Calculated properties

- Ni2InSn in Fm-3m: PBE volume 15.9 Å^3/atom
- ordered GaAs0.5Sb0.5 in Pmc21: PBE volume 26.8 Å^3/atom
- ordered Sc0.5Ga0.5N in P4/mmm: PBE volume 10.8 Å^3/atom
- HgMgSeTe in R3m: PBEsol volume 30.5 Å^3/atom
- Ni3Fe in I4/mmm: EAM (force field) volume 10.5 Å^3/atom; vs experiment: Ni3Fe (Pm-3m): volume = 11.14 Å³/atom (diffraction)
- Al2InO6Sc in R3: PBEsol volume 10.3 Å^3/atom
- CdO in F-43m: PBE volume 16.8 Å^3/atom; vs experiment: CdO (Fm-3m): volume = 12.94 Å³/atom (diffraction)
- 4H-Ag in P63/mmc: RPBE volume 18.7 Å^3/atom; vs experiment: volume = 18.04 Å³/atom (diffraction)
- Ge4TiV in F222: r²SCAN volume 15.1 Å^3/atom
- Ge2Si2TaTi in F222: r²SCAN volume 15.1 Å^3/atom
- Al4B4N4Sb3As in P-6m2: PBE+D3(BJ) volume 17.0 Å^3/atom
- HfN3TiZr in Fmm2: PBEsol volume 10.9 Å^3/atom
- Sr2ZrTiO6 in I4/m: SevenNet-l3i5 (machine-learned potential) volume 13.3 Å^3/atom
- ordered Sn0.25Si0.25Ge0.5 in R3m: PET-OMat-S (machine-learned potential) volume 25.8 Å^3/atom
- Co3NiPd4 in R-3m: PBEsol volume 12.7 Å^3/atom
- HfWO4 in Pc: PET-OMat-S (machine-learned potential) volume 11.7 Å^3/atom
- C2Ca-I in I4/mmm: SevenNet-l3i5 (machine-learned potential) volume 16.2 Å^3/atom; vs experiment: C2Ca (P-1): volume = 16.32 Å³/atom (diffraction)
- CsAgF3 in I4/mcm: PBEsol volume 17.3 Å^3/atom; vs experiment: volume = 17.94 Å³/atom (diffraction)
- Al5GaN5P in Cm: SevenNet-l3i5 (machine-learned potential) volume 12.0 Å^3/atom
- Cu3O4Zn in Pmmm: PBEsol volume 9.3 Å^3/atom
- MgSc in P4/mmm: r2SCAN+rVV10 volume 23.1 Å^3/atom
- Ge2S7SeSn2 in P3m1: PBE+D3(BJ) volume 21.2 Å^3/atom
- CsF4H2K in I422: PBE+D3 volume 16.6 Å^3/atom
- Ag3Cd in P63/mmc: MACE-MPA-0 (machine-learned potential) volume 18.7 Å^3/atom
- YHfCoNi in Pmc21: PBE volume 17.9 Å^3/atom
- AlGaInSSe2 in Cm: PET-OMat-S+D3(BJ) (machine-learned potential) volume 25.0 Å^3/atom
- O4TaW in Cmmm: PBEsol volume 11.4 Å^3/atom
- C2CrTa in P-6: PET-OMat-S (machine-learned potential) volume 10.6 Å^3/atom
- AsIn3P2 in Imm2: PET-OMat-S (machine-learned potential) volume 27.5 Å^3/atom
- Cs4Hg2S3Te in Pm: PBEsol volume 38.7 Å^3/atom
- Ag2BaSe4Sn in I222: PBE volume 29.6 Å^3/atom; vs experiment: volume = 27.81 Å³/atom (298 K, diffraction)
- SSc in Immm: SevenNet-l3i5 (machine-learned potential) volume 17.8 Å^3/atom; vs experiment: SSc (Fm-3m): volume = 17.23 Å³/atom (diffraction)